Calculated properties

SevenNet-0 (machine-learned potential) predicts that Co$_{4}$CaSrAs$_{4}$ in C2/m has a mean atomic volume of 17.7 Å3/atom. DFT (PBE) gives W$_{4}$BS in I$\bar{4}$m2 a mean atomic volume of 14.4 Å3/atom. PW91 gives rock-salt PbSe in Fm$\bar{3}$m a mean atomic volume of 30.5 Å3/atom. When PbSe (Fm-3m) is measured, the volume is 28.45 Å³/atom (120 K, diffraction). SevenNet-l3i5 (machine-learned potential) gives β-SnF2 in P212121 a mean atomic volume of 19.1 Å3/atom. Measurements on it find a volume of 18.11 Å³/atom (diffraction). PW91 predicts that Na$_{6}$PBi in R$\bar{3}$m has a mean atomic volume of 25.4 Å3/atom. r2SCAN meta-GGA predicts that NaBiTi2O6 in R3 (+1.6% uniaxial strain along [0001]) has a mean atomic volume of 11.9 Å3/atom. DFT-LDA predicts that α-Sn in Fd$\bar{3}$m (0.5 GPa) has a mean atomic volume of 34.0 Å3/atom. Experimentally, Sn (Fd-3m) at ambient pressure has a volume of 34.19 Å³/atom (diffraction). DFT (PBEsol) gives Nd₂NiO₄ (neodymium nickel oxide) in I4/mmm a mean atomic volume of 12.4 Å3/atom. Experimentally, it has a volume of 12.96 Å³/atom (diffraction). PBE+D3(BJ) gives Ga$_{4}$Te$_{2}$SeS in P3m1 a mean atomic volume of 26.6 Å3/atom. r2SCAN meta-GGA predicts that calcite CaCO$_{3}$ in R$\bar{3}$c has a mean atomic volume of 12.3 Å3/atom. In the lab, CaCO3 (R-3c) shows a volume of 12.27 Å³/atom (diffraction). PBE+D3(BJ) gives InB$_{5}$N$_{6}$ in P$\bar{6}$2m a mean atomic volume of 10.1 Å3/atom. rigid-ion Morse (force field) predicts that CoNi5O6 in P-3m1 has a mean atomic volume of 9.2 Å3/atom. LAK gives GaSc$_{2}$N$_{3}$ in P$\bar{3}$m1 ((0001) biaxial strain, ε = +2.4%) a mean atomic volume of 11.4 Å3/atom. rev-vdW-DF2 gives HgPNI2 in Amm2 a mean atomic volume of 31.5 Å3/atom. PBEsol+D3(BJ) gives ZnSe a mean atomic volume of 21.7 Å3/atom. Experiment gives it a volume of 22.76 Å³/atom (diffraction). rigid-ion Morse (force field) gives ordered Ge$_{0.25}$Si$_{0.75}$O$_{2}$ in P$\bar{4}$m2 (3 GPa) a mean atomic volume of 17.5 Å3/atom.